[PBE] trigonal Te (space group P3121, no. 152): lowest zone-center optical phonon frequency (negative if imaginary) = 82.05 cm-1
[CHGNet 0.3.0 (machine-learned potential)] hexagonal Li3P (space group P63/mmc), +3% biaxial strain in the (0001) plane, other dimensions held: lowest zone-center optical phonon frequency (negative if imaginary) = 124.8 cm-1
[PBEsol] tetragonal Al2Fe (space group I4/mmm, no. 139), at the lattice parameters of RuAl2: lowest zone-center optical phonon frequency (negative if imaginary) = 219.7 cm-1
[PET-OMat-S (machine-learned potential)] orthorhombic SnZrH2 (space group Pmm2, no. 25) (remark: doubtful: it relaxed to a cell whose proportions differ from the given one's by over 8%): lowest zone-center optical phonon frequency (negative if imaginary) = -62.11 cm-1
[PBE] trigonal Si2GeSn (space group P3m1, no. 156): lowest zone-center optical phonon frequency (negative if imaginary) = 57.77 cm-1
[CHGNet 0.3.0 (machine-learned potential)] orthorhombic Lu2FeLaO6 (space group Amm2, no. 38): lowest zone-center optical phonon frequency (negative if imaginary) = 65.11 cm-1
[LDA] orthorhombic GaInPSb (space group Pmm2, no. 25), biaxial ε∥ = -2.4%, (001) plane: lowest zone-center optical phonon frequency (negative if imaginary) = 45.71 cm-1
[PET-OMat-S+D3(BJ) (machine-learned potential)] monoclinic TaScCl8 (space group P2, no. 3): lowest zone-center optical phonon frequency (negative if imaginary) = 44.30 cm-1
[SevenNet-l3i5 (machine-learned potential)] rhombohedral Zn7S2Se5 (space group R3m, no. 160): lowest zone-center optical phonon frequency (negative if imaginary) = 27.29 cm-1
[MACE-MPA-0 (machine-learned potential)] tetragonal ZrHf5N6 (space group P4/mmm, no. 123): lowest zone-center optical phonon frequency (negative if imaginary) = 60.89 cm-1
[r²SCAN] Al3As2Sb (space group P3m1): lowest zone-center optical phonon frequency (negative if imaginary) = 39.63 cm-1
[SevenNet-l3i5 (machine-learned potential)] Ba2HfReO6 (space group P4/mmm): lowest zone-center optical phonon frequency (negative if imaginary) = 84.02 cm-1
[PBE+D3(BJ)] trigonal PtSnS4 (space group P-3m1, no. 164): lowest zone-center optical phonon frequency (negative if imaginary) = 33.98 cm-1
[PBE+D3(BJ)] Li2MgBi (space group P4/mmm): lowest zone-center optical phonon frequency (negative if imaginary) = 123.0 cm-1
[PBEsol] orthorhombic ZrPbO3 (space group Amm2, no. 38): lowest zone-center optical phonon frequency (negative if imaginary) = -71.76 cm-1
[rVV10] Ga2Bi2As3Br3, nanosheet: lowest zone-center optical phonon frequency (negative if imaginary) = 16.02 cm-1
[PET-OMat-S (machine-learned potential)] monoclinic Co4SiGe3 (space group Pm, no. 6): lowest zone-center optical phonon frequency (negative if imaginary) = 103.2 cm-1
[SevenNet-l3i5 (machine-learned potential)] tetragonal TiZrSn2O6 (space group P4/mmm, no. 123): lowest zone-center optical phonon frequency (negative if imaginary) = -255.7 cm-1
[r²SCAN] orthorhombic Ga2InSb3 (space group C222, no. 21): lowest zone-center optical phonon frequency (negative if imaginary) = 46.34 cm-1
[PBEsol] SnS2, nanosheet, in-plane εxx = εyy = +0.75%: lowest zone-center optical phonon frequency (negative if imaginary) = 192.4 cm-1
[LDA] GaSe, nanosheet, uniaxially strained by +1.5% along a shortest lattice vector, transverse dimensions unchanged: lowest zone-center optical phonon frequency (negative if imaginary) = 54.02 cm-1
[PBE] cubic Ag3Nb (space group Pm-3m, no. 221), at the lattice parameters of VAg3: lowest zone-center optical phonon frequency (negative if imaginary) = 74.64 cm-1
[LDA] tetragonal SnSi3 (space group P-4m2, no. 115), biaxial ε∥ = +1.5%, (001) plane: lowest zone-center optical phonon frequency (negative if imaginary) = 93.82 cm-1
[LDA] rhombohedral LaAlO3 (space group R-3c), +1% biaxial strain in the (11-20) plane: lowest zone-center optical phonon frequency (negative if imaginary) = -38.70 cm-1, mean clamped-ion dielectric constant = 4.736, zero-frequency electronic refractive index (directional average) = 2.176 [observed: unstrained LaAlO3 (R-3c): refractive index 2 (single crystal, at 611 nm); unstrained LaAlO3 (perovskite, R-3c): electronic permittivity 4.51 (single crystal, FTIR reflectivity with factorized TO-LO fit)]